First-principles data

- K2Li2HfS4 [C2/m]: DD-RSH-CAM calculated Eg^dir 3.213 eV
- alpha-CsPbBr3, +0.5% uniaxial strain along [110]: SCAN calculated Eg^dir 1.887 eV
- XeCl2 [I4/mmm]: SG4 calculated Eg^dir 3.061 eV
- Mg2Cd4Se5S [P1], on the lattice of Mg2Hg4Se5S: r²SCANh calculated Eg^dir 2.243 eV
- Na5NpO6 [C2/m], +2.25% biaxial strain in the (100) plane, other dimensions held: r²SCAN+D3(BJ)+SOC calculated Eg^dir 1.230 eV
- SrSn3Ti4O12 [Amm2], at 12 GPa: DFT-HSE06 calculated Eg^dir 1.858 eV
- Ba2PdS [R-3m], on the lattice of Ba2PdSe: rMS-RPBEl calculated Eg^dir 1.169 eV
- Na2CaBr4 [I4/mmm]: GW (G₀W₀@r²SCAN) calculated Eg^dir 5.943 eV
- bcc Ar, at 4 GPa: rVV10 calculated Eg^dir 8.857 eV; vs observed: Ar (solid, Fm-3m) at ambient pressure: band gap 14.16 eV
- C5RuSe5 [C2/c], at 4 GPa: r²SCAN+rVV10+SOC calculated Eg^dir 1.013 eV
- KAg2PO4 [I-42m]: DFT-r2SCAN calculated Eg^dir 2.195 eV
- Hf3SnO8 [P-4m2]: DFT-HSE06 calculated Eg^dir 4.214 eV
- tetragonal perovskite KNbO3: GLLB-SC calculated Eg^dir 4.543 eV
- LiYTi2O6 [R3], +1% uniaxial strain along [11-20]: DFT-HSE06 calculated Eg^dir 4.836 eV, E_strained − E_unstrained 0.359 meV atom⁻¹, uniaxial normal stress (compression negative) 1.225 GPa
- CdS [P3m1]: r²SCAN0 calculated Eg^dir 3.057 eV; vs observed: CdS (P63mc): band gap 2.4 eV (295 K)
- S2I [C2/m]: GW (G₀W₀@r²SCAN) calculated Eg^dir 1.675 eV
- CH7P7O4 [Pc], at 1.5 GPa: HSEsol calculated Eg^dir 2.098 eV
- CsLiZnS2 [I-4m2]: PBEsol0 calculated Eg^dir 4.482 eV
- CaPS3 [R-3]: HSE06+D3 calculated Eg^dir 3.962 eV
- C26H34N4 [P-1], at 3 GPa: HSE06+D3 calculated Eg^dir 2.166 eV, harmonic mean of the directional hole effective masses 1.148 mₑ
- Pb4Cd2O4BrCl3 [P1], -1.5% biaxial strain in the (010) plane: DSH calculated Eg^dir 4.288 eV
- La3NOS2 [C2/m]: TPSS calculated Eg^dir 2.027 eV
- Mg2Zn2SSe3 [P-421m]: DFT-HSE06 calculated Eg^dir 3.089 eV, median photon energy hν for optical transitions 7.157 eV
- TeO2 [C2/c], +3% shear strain between [100] and [010]: HSE06+D3 (remark: doubtful: the k-points may have missed a band edge, or a crossing of bands) calculated Eg^dir 4.777 eV; vs observed: unstrained TeO2 (alpha-TeO2 (paratellurite), P41212): smallest direct gap 3.79 eV (powder, diffuse reflectance spectroscopy)
- Li2PtBr6 [Fm-3m]: WC calculated Eg^dir 0.978 eV
- Pb3Ge3S2Se4 [P-3m1]: DFT-HSE06 calculated Eg^dir 0.429 eV
- LuNbO4 [I41/amd]: DD-PBE0 calculated Eg^dir 6.422 eV, median photon energy hν for optical transitions 10.87 eV
- orthorhombic InVO4: DFT-HSE06 calculated Eg^dir 4.840 eV, harmonic mean of the directional hole effective masses 1.399 mₑ
- AsS2 [C2/m]: HSE06+D3 calculated Eg^dir 1.908 eV
- BiNS2F6 [Cmmm], +1.5% shear strain between [100] and [010]: GW (G₀W₀@HSE06) calculated Eg^dir 5.645 eV
- CdI2-type HfS2, -2% uniaxial strain along [0001]: TASK calculated Eg^dir 2.834 eV
- TlNbOBr4 [C2], +1.6% biaxial strain in the (010) plane: DFT-HSE06 calculated Eg^dir 2.181 eV